compound & space group & system & functional & remark & highest zone-center phonon [cm⁻¹] & experiment \\
\hline
CsCl-type MgAg & - & - & PW91 & without LO-TO splitting & 281 & - \\
WMoS3Se & P3m1 & +1% biaxial strain in the (0001) plane & PBE+D3(BJ) & without LO-TO splitting & 439 & - \\
InGa$_{5}$P$_{6}$ & Cm & (001)-plane biaxial strain: +3%, cell clamped out of plane & PBE & without LO-TO splitting & 339 & - \\
Au2BrI & R3m & - & PET-OMat-S (machine-learned potential) & without LO-TO splitting & 140 & - \\
WCu & Pm$\bar{3}$m & - & PBE & without LO-TO splitting & 198 & - \\
Heusler Ni$_{2}$ZnGe & - & - & r2SCAN & without LO-TO splitting & 219 & - \\
MnRuSn$_{4}$ & I422 & - & SevenNet-0 (machine-learned potential) & without LO-TO splitting & 169 & - \\
Ga$_{4}$N$_{3}$P & P$\bar{4}$3m & with the lattice vectors of Al$_{4}$N$_{3}$P & PET-OMAD-S (machine-learned potential) & without LO-TO splitting & 603 & - \\
SnTe & Fm$\bar{3}$m & with the lattice vectors of GeTe & PBEsol & without LO-TO splitting & 114 & unstrained SnTe (rock salt, Fm-3m): zone-centre TO phonon 3.2 meV (4 K) \\
wurtzite GaAs & P6$_{3}$mc & (0001)-plane biaxial strain: -1.5% & RPBE & without LO-TO splitting & 256 & GaAs (P63mc): highest zone-centre phonon 267 cm⁻¹ (nanostructure, Raman scattering at room temperature) \\
InScAl$_{2}$O$_{6}$ & I$\bar{4}$2m & - & PBEsol & without LO-TO splitting & 876 & - \\
NbGa$_{2}$ & P6/mmm & - & LDA & without LO-TO splitting & 225 & - \\